Computed values

| formula | symmetry | system | functional | remark | result | lab value |
|---|---|---|---|---|---|---|
| CaPtN | P4₂/mmc, tetragonal | - | SevenNet-l3i5 (machine-learned potential) | - | G_H 40.39 GPa; aggregate Young's modulus Y (VRH) 105.9 GPa; single-crystal elastic constant C11 277.3 GPa; single-crystal elastic constant C12 69.76 GPa; single-crystal elastic constant C13 50.80 GPa; single-crystal elastic constant C33 85.55 GPa | - |
| SnGe₂C | P3m1, trigonal | - | vdW-DF2 | - | near-Fermi-level density of states (DOS, window half-width ≈ 0.2 eV) 0.316 states/eV per atom | - |
| ZrNiSn | Cmcm, orthorhombic | - | PBEsol+DMFT | - | computed band gap 0.0 eV | ZrNiSn (half-Heusler, F-43m): band gap 0.45 eV (single crystal, optical reflectivity with Kramers-Kronig analysis) |
| GaAlBP₃ | Imm2, orthorhombic | - | MACE-MPA-0 (machine-learned potential) | - | E_f -0.3 eV atom⁻¹ | - |
| ScAuTe2 | R-3m | - | HSE06 | doubtful: the cell is unstable against strain in DFT | single-crystal elastic constant C11 95.61 GPa; single-crystal elastic constant C12 47.83 GPa; single-crystal elastic constant C13 50.49 GPa; single-crystal elastic constant C33 83.90 GPa; single-crystal elastic constant C44 -40.13 GPa | - |
| HfNb₃Mo₂Ge₄ | Amm2, orthorhombic | - | PBEsol | - | volume per atom 16 Å³/atom | - |
| InGa₃Se₄Te₂ | Cm, monoclinic | - | r2SCAN | - | E_f -0.6 eV atom⁻¹ | - |
| C₁₀H₈N₂O₂S | P-1, triclinic | - | rVV10 | - | E_f -0.1 eV atom⁻¹ | - |
| TiTaIrNi₅ | Pmm2, orthorhombic | -1.5% biaxial strain in the (010) plane, other dimensions held | mBEEF | doubtful: the average over energy may be far from the value at the Fermi level itself, and can even change the other way | near-Fermi-level density of states (DOS, window half-width ≈ 0.2 eV) 0.316 states/eV per atom | - |
| TiTa₂Mo | Immm, orthorhombic | - | HSE06 | - | near-Fermi-level density of states (DOS, window half-width ≈ 0.2 eV) 0.793 states/eV per atom; average electron speed at the Fermi level 4.898 10⁵ m/s | - |
| Li5PS | P4/mmm | - | MS2 | - | E_f -1.0 eV atom⁻¹ | - |
| La₃Ta₂N₅O₂ | I4/mmm, tetragonal | - | MACE-MPA-0 (machine-learned potential) | - | volume per atom 14 Å³/atom | - |